Computed values

Formula & Space group & System & Theory & Volume [Å³/atom] & observed \\
\hline
PbO2 & Pnma & -0.75% biaxial strain in the (010) plane & MACE-MPA-0 (machine-learned potential) & 13.8 & unstrained PbO2 (P42/mnm): volume = 13.87 Å³/atom (diffraction) \\